Calculated properties

[MACE-MPA-0 (machine-learned potential)] In2Ga2AlAs5 (space group #8): formation enthalpy = -0.32 eV atom⁻¹
[PBE+SOC] germanium monotelluride (GeTe) (space group #62) (remark: doubtful: it includes the strain energy of another functional's geometry): formation enthalpy = -0.08 eV atom⁻¹; vs observed: GeTe (R3m): formation enthalpy -49.5 kJ/mol (powder, 298 K)
[PBE+D3(BJ)] Cs5KTe2H2 (space group #139): formation enthalpy = -0.72 eV atom⁻¹
[PET-OMat-S (machine-learned potential)] Sn2GeSi21 (space group #8): formation enthalpy = 0.06 eV atom⁻¹